Formula  Space group  Case  Method  Remark  Result  experimental value
CrSn2  P6222  -  PBEsol  -  average volume per atom 19.6 Å^3/atom  CrSn2 (Fddd): volume 19.68 Å³/atom (diffraction)
orthorhombic Sn₂Si  Imma  -  r2SCAN  -  near-Fermi-level density of states (DOS, window half-width ≈ 0.4 eV) 0.095 states/eV per atom  -
ordered TiSi₀.₅Ge₀.₅  -  (010) film, thickness t ≈ 7 Å (ordered-cell indices), Pt substitution at the outermost Ge sites  r2SCAN  doubtful  near-Fermi-level density of states (DOS, window half-width ≈ 0.2 eV) 0.748 states/eV per atom  -
(112̄0)-oriented trigonal HfSiC₂ surface  P3m1  6.6 Å thick film  PBE  -  surface energy per unit area 1.53 J/m2  -
trigonal SnZrTe₄  P3̄m1  Al substituting for Sn (Al_Sn), sublattice concentration 1/4  r2SCAN+D3(BJ)  -  lattice constant a 4.005 Å; average distance from the dopant site to its 6 nearest neighbors 2.801 Å; change in average atomic volume -1.875 %  -
rhombohedral BiSbI₆  R3  sheet, number of layers: 2  PBE+D3(BJ)  -  CBM depth below vacuum 3.93 eV  -
trigonal Pd₅Co₉  P3m1  -  LDA  -  near-Fermi-level density of states (DOS, window half-width ≈ 0.4 eV) 1.083 states/eV per atom; spin polarization around the Fermi energy -53.03 %; largest local magnetic moment (spin contribution) 1.819 μB  -
Co3NiSi8  Fmmm  Fe substituting for Co (site 2 of 2), 1 in 6  PBEsol  -  near-Fermi-level density of states (DOS, window half-width ≈ 0.4 eV) 0.332 states/eV per atom  -
orthorhombic ordered Ba₀.₅Ca₀.₅Al₄  Cmmm  -  PBE  -  average volume per atom 22.6 Å^3/atom  -
(111)-oriented body-centered cubic molybdenum surface  -  4.5 Å thick film  spline MEAM (force field)  -  surface energy per unit area 3.23 J/m2  Mo (Im-3m): mean surface energy 1.96 J/m² (at melting point)
rock-salt SnAs  Fm-3m  -  PBE+D3(BJ)  -  near-Fermi-level density of states (DOS, window half-width ≈ 0.4 eV) 0.356 states/eV per atom; modulus of rigidity (Hill average) 39.15 GPa; Young's modulus (Voigt–Reuss–Hill average) 99.01 GPa; elastic tensor component C11 164.1 GPa; elastic tensor component C12 23.15 GPa; elastic tensor component C44 25.83 GPa  -
(101̄0)-oriented trigonal FeCrTe₂ surface  P3̄m1  6.9 Å thick film  PBE  -  magnetization M 1.34 μ_B/atom  -
(001)-oriented orthorhombic strontium zirconate surface  Pnma  5.8 Å thick film  RPBE  -  ionization potential 4.86 eV  -
monoclinic AlGa₂InO₆  Cm  neutral Ga vacancy defect (Vac_Ga) (6-fold site), supercell size: 30 atoms  RPBE+D3  -  net μ_spin per cell 2.999 μB; largest local magnetic moment (spin contribution) 0.541 μB  -
MoWTe4  C2/m  sheet, 1 layer  LDA  -  CBM depth below vacuum 4.10 eV  -
LaNbO4  I41/a  (001) surface, 5.7 Å film  WC  -  CBM depth below vacuum 2.62 eV  -
monoclinic PbSnGe₂Se₂S₂  Pm  -  optB86b-vdW  doubtful: it includes the strain energy of another functional's geometry  formation energy referenced to the Pm phases of SnPbGe₂Se₄ and SnPbGe₂S₄ -10.66 meV atom⁻¹  -
(101̄0)-oriented wurtzite cadmium selenide surface  -  14.9 Å thick film  PBEsol  -  CBM depth below vacuum 4.67 eV  CdSe (P63mc): electron affinity 4.95 eV (approximate value)
CuPt-ordered In₀.₅Ga₀.₅Sb  -  Sn substituting for In (Sn_In), sublattice concentration 1/7  vdW-DF-cx  doubtful: it includes the strain energy of another functional's geometry  ΔE_sub 0.29 eV  -
monoclinic Zn₃HgCdPbSe₆  Cm  -  PBE  -  ΔE_f -0.52 eV per atom  -
tetragonal Au₃Pt₅  I4/mmm  Pd substituting for Au (Pd_Au) (next to 4 Au and 8 Pt), sublattice concentration 1/12  PBE  -  lattice constant a 5.667 Å; length of lattice vector c 8.140 Å; average distance from the dopant site to its 12 nearest neighbors 2.831 Å; change in average atomic volume -0.491 %  -
SrGaAl2As  P3m1  -  r2SCAN  -  near-Fermi-level density of states (DOS, window half-width ≈ 0.4 eV) 0.208 states/eV per atom  -
(100)-oriented tetragonal NbTi₃N₄ surface  I4/mmm  4.3 Å thick film  PBE  -  E_vac − E_F 2.69 eV  -
PtPdGeSi  Pmc21  (010) surface, 18.3 Å film  PBEsol  -  near-Fermi-level density of states (DOS, window half-width ≈ 0.2 eV) 0.345 states/eV per atom  -